{"compound": "NiRhSr", "space_group": "Imma", "method": "DFT-r2SCAN", "density of states within about 0.2 eV of the Fermi energy [states/eV per atom]": 0.753, "direction-averaged ω_p [eV]": 3.803, "directionally averaged resistivity–mean free path product [10⁻¹⁶ Ω m²]": 13.80}
{"compound": "MnGa", "space_group": "P213", "method": "DFT-HSE06", "density of states within about 0.2 eV of the Fermi energy [states/eV per atom]": 0.499, "spin polarisation of the electronic states near the Fermi level [%]": -64.30, "maximum atom-resolved spin moment [μB]": 4.189}
{"compound": "FeV4W", "space_group": "Cmmm", "method": "DFT (LDA)", "density of states within about 0.2 eV of the Fermi energy [states/eV per atom]": 0.568}
{"compound": "RuMn", "space_group": "R-3m", "method": "DFT-HSE06", "remark": "not the ground state; doubtful", "density of states within about 0.2 eV of the Fermi energy [states/eV per atom]": 0.995, "mean Fermi speed [10⁵ m/s]": 4.592}
{"compound": "infinite-layer CaCuO2", "system": "-2% strain applied along the [100] axis", "method": "DFT-HSE06", "density of states within about 0.2 eV of the Fermi energy [states/eV per atom]": 0.139, "strain energy per atom [meV atom⁻¹]": 2.906, "applied uniaxial stress (σ > 0 for tension) [GPa]": -4.158}
{"compound": "AlCa2Mg3", "space_group": "R-3m", "method": "AM05", "density of states within about 0.2 eV of the Fermi energy [states/eV per atom]": 0.631}
{"compound": "Zr2TiVN4", "space_group": "I4/mmm", "system": "on the lattice of Zr2TiNbN4", "method": "DFT-r2SCAN", "remark": "doubtful", "density of states within about 0.2 eV of the Fermi energy [states/eV per atom]": 0.256, "spin polarisation of the electronic states near the Fermi level [%]": -21.48, "maximum atom-resolved spin moment [μB]": 2.100}
{"compound": "γ′-AlNi3", "method": "WC", "density of states within about 0.2 eV of the Fermi energy [states/eV per atom]": 1.080, "mean Fermi speed [10⁵ m/s]": 2.173, "spin polarisation of the electronic states near the Fermi level [%]": -17.54, "maximum atom-resolved spin moment [μB]": 0.147, "experiment": "ordered moment 0.075 μB (cubic Cu3Au type (L1_2), for Ni, magnetisation)"}
{"compound": "AsOSc2", "space_group": "R-3m", "method": "LAK", "density of states within about 0.2 eV of the Fermi energy [states/eV per atom]": 0.418, "mean Fermi speed [10⁵ m/s]": 4.543}
{"compound": "AlAuCaZn", "space_group": "Cmc21", "method": "DFT-PBEsol", "density of states within about 0.2 eV of the Fermi energy [states/eV per atom]": 0.407, "G_H [GPa]": 32.52, "VRH Young's modulus [GPa]": 85.03, "Poisson's ratio ν_H in the Hill approximation": 0.307, "v_L (polycrystal) [km s⁻¹]": 4.060, "polycrystalline shear wave velocity [km s⁻¹]": 2.142}
{"compound": "ReCoB2", "space_group": "Amm2", "method": "DFT-r2SCAN", "density of states within about 0.2 eV of the Fermi energy [states/eV per atom]": 0.522, "mean Fermi speed [10⁵ m/s]": 2.986}
{"compound": "Al3IrLa", "space_group": "I4mm", "method": "DFT-PBEsol", "density of states within about 0.2 eV of the Fermi energy [states/eV per atom]": 0.618, "G_H [GPa]": 36.92, "VRH Young's modulus [GPa]": 98.46, "second-order elastic constant C11 [GPa]": 145.5, "second-order elastic constant C12 [GPa]": 56.80, "second-order elastic constant C13 [GPa]": 81.03}
{"compound": "Nb5W", "space_group": "C2/m", "method": "r2SCAN+D3(BJ)", "density of states within about 0.2 eV of the Fermi energy [states/eV per atom]": 1.163}
{"compound": "PtWZr6", "space_group": "I4/mmm", "method": "DFT-HSE06", "density of states within about 0.2 eV of the Fermi energy [states/eV per atom]": 0.791}
{"compound": "Ag2AlGeSr", "space_group": "Imm2", "method": "DFT-r2SCAN", "density of states within about 0.2 eV of the Fermi energy [states/eV per atom]": 0.378}
{"compound": "AgSbSn", "space_group": "Amm2", "method": "optB86b-vdW", "density of states within about 0.2 eV of the Fermi energy [states/eV per atom]": 0.378, "mean Fermi speed [10⁵ m/s]": 9.632}
{"compound": "CdPdScZn", "space_group": "F-43m", "method": "mBEEF", "density of states within about 0.2 eV of the Fermi energy [states/eV per atom]": 0.528, "mean Fermi speed [10⁵ m/s]": 6.014}
{"compound": "As2Mo", "space_group": "C2/m", "system": "at p = 5 GPa", "method": "DFT-r2SCAN", "density of states within about 0.2 eV of the Fermi energy [states/eV per atom]": 0.301, "G_H [GPa]": 104.1, "VRH Young's modulus [GPa]": 260.3, "Poisson's ratio ν_H in the Hill approximation": 0.251, "v_L (polycrystal) [km s⁻¹]": 6.150, "polycrystalline shear wave velocity [km s⁻¹]": 3.547}
{"compound": "ordered InAs0.5Sb0.5", "space_group": "P4/nmm", "method": "SCAN", "density of states within about 0.2 eV of the Fermi energy [states/eV per atom]": 0.375}
{"compound": "W2N", "space_group": "P63/mmc", "method": "DFT-PBEsol", "density of states within about 0.2 eV of the Fermi energy [states/eV per atom]": 0.622, "direction-averaged ω_p [eV]": 5.540, "ω_p (basal plane) [eV]": 5.386, "intraband plasma energy for polarisation parallel to the c axis [eV]": 5.837, "directionally averaged resistivity–mean free path product [10⁻¹⁶ Ω m²]": 8.010, "(ρλ)_ab [10⁻¹⁶ Ω m²]": 8.429}
{"compound": "BaMgPd2Zn2", "space_group": "P-3m1", "system": "-0.5% biaxial strain in the (11-20) plane", "method": "r2SCAN+SOC", "density of states within about 0.2 eV of the Fermi energy [states/eV per atom]": 0.413, "strain energy per atom [meV atom⁻¹]": 0.264, "direction-averaged in-plane stress σ_ip (positive for tension) [GPa]": -0.389}
{"compound": "BaMgAg", "space_group": "P4/nmm", "method": "WC", "density of states within about 0.2 eV of the Fermi energy [states/eV per atom]": 0.782}
{"compound": "Co2Pt", "space_group": "Cmcm", "method": "DFT-PBEsol", "density of states within about 0.2 eV of the Fermi energy [states/eV per atom]": 1.034, "spin polarisation of the electronic states near the Fermi level [%]": -67.33, "maximum atom-resolved spin moment [μB]": 1.784}
{"compound": "PZn7", "space_group": "Fm-3m", "method": "LDA (VWN)", "density of states within about 0.2 eV of the Fermi energy [states/eV per atom]": 0.302}